Computed values

r²SCAN gives GaB2As3 (space group Imm2, No. 44) an E_form of -0.1 eV/atom. Experiment gives SnSe2 (P-3m1) a smallest direct gap of 1.62 eV (optical measurement). DD-RSH-CAM gives SnSe2 (space group I-42d, No. 122) a computed Eg^dir of 2.734 eV. PBEsol gives IrB (space group P63/mmc, No. 194) a DOS near EF (about ±0.2 eV) of 0.146 states/eV per atom, a G_VRH of 143.6 GPa, an aggregate Young's modulus Y (VRH) of 378.1 GPa, a C11 of 574.5 GPa, a C12 of 250.8 GPa and a C13 of 282.1 GPa. OFR2 predicts that PdSrH6 (space group R-3m, No. 166) (uniaxial strain ∥ [0001]: -2.25%) has a V/N of 10 Å³/atom. r²SCAN+D3(BJ) gives Ga2MgSe4 (space group P-42m, No. 111) an electron effective mass of 0.18 mₑ. HSE06 predicts that SnHf2Sb3 (space group P-4m2, No. 115) (+2.25% biaxial strain in (100), no Poisson relaxation) has a lowest optical-branch frequency at the BZ center (negative for an imaginary mode) of 56.19 cm-1. PET-OMat-S (machine-learned potential) predicts that GaInNa2H4 (space group Amm2, No. 38) (+2.4% [001] uniaxial strain, lateral dimensions fixed) (remark: without LO-TO splitting) has an ω_max(Γ) of 1576 cm-1. rVV10 gives TaN2F4 (space group P-1, No. 2) (uniaxial strain ∥ [001]: +3%) (remark: without LO-TO splitting) an ω_max(Γ) of 2319 cm-1. r²SCAN gives SnGe (space group Imm2) (+3.38% shear strain between [010] and [100]) an average nearest-neighbor distance of 2.567 Å, a shortest bond length from Ge to its first coordination sphere of 2.489 Å and a distance from germanium to the furthest atom in its first coordination sphere of 2.688 Å. PBEsol predicts that InAu2Mg4 (space group R-3m, No. 166) has a C33 of 92.30 GPa, a C44 of 23.54 GPa, a Poisson's ratio (Voigt–Reuss–Hill average) of 0.348, an aggregate compressional wave velocity VP of 3.570 km/s, a transverse wave speed cT in a polycrystalline solid of 1.725 km/s and a Debye temperature (elastic) of 212.6 K. HSE06 predicts that InGaAlN3 (space group Cm) (+1.6% biaxial strain in the (010) plane) has a computed Eg^dir of 2.178 eV. HSE06 predicts that ordered Cd0.75Hg0.25Te (space group R3m, No. 160) (at a pressure of 0.5 GPa) (remark: without LO-TO splitting) has an ω_max(Γ) of 157 cm-1. In the lab, Bi2O3 (P-421c) shows a volume of 16.91 Å³/atom (diffraction). LDA predicts that Bi2O3 (space group R-3c, No. 167) has a V/N of 15 Å³/atom. PET-OMat-S (machine-learned potential) gives β-Ge3N4 (space group P63/m, No. 176) (ε_biax = -2% in the (10-10) plane) an energy relative to the unstrained structure of 10.80 meV atom⁻¹ and an average in-plane normal stress (+ tensile, − compressive) of -6.952 GPa. MACE-MPA-0 (machine-learned potential) predicts that Y4O (space group Pm-3m, No. 221) has a V/N of 25 Å³/atom. HSE06 predicts that TaTiGe2Si2 (space group C2/m) has a computed band gap of 0.0 eV. LDA predicts that PdRb2O2 (space group Immm, No. 71) has a V/N of 17 Å³/atom. revTPSS gives MnW3 (space group Fm-3m, No. 225) an E_form of 0.1 eV/atom. PBEsol predicts that BiSnAu (space group F-43m, No. 216) has an E_form of -0.1 eV/atom. MACE-MPA-0 (machine-learned potential) gives Cu2Ti3AgPt4 (space group Pmmm, No. 47) a bulk modulus K of 161 GPa. PBEsol gives Tl2Li2NaBr5 (space group Cm, No. 8) a maximum phonon frequency at Γ (simulation cell) of 321.3 cm-1. vdW-DF2 predicts that Ta2CaO6 (space group C2/m, No. 12) (remark: doubtful) has a hole conductivity effective mass (directional harmonic mean) of 1.701 mₑ. PBEsol predicts that AlGa3SbP3 (space group Pm, No. 6) has a transverse wave speed cT in a polycrystalline solid of 3.173 km/s and a Debye temperature (elastic) of 374.3 K. HSE06 predicts that In2Lu2S (space group R-3m, No. 166) has a computed band gap of 0.0 eV.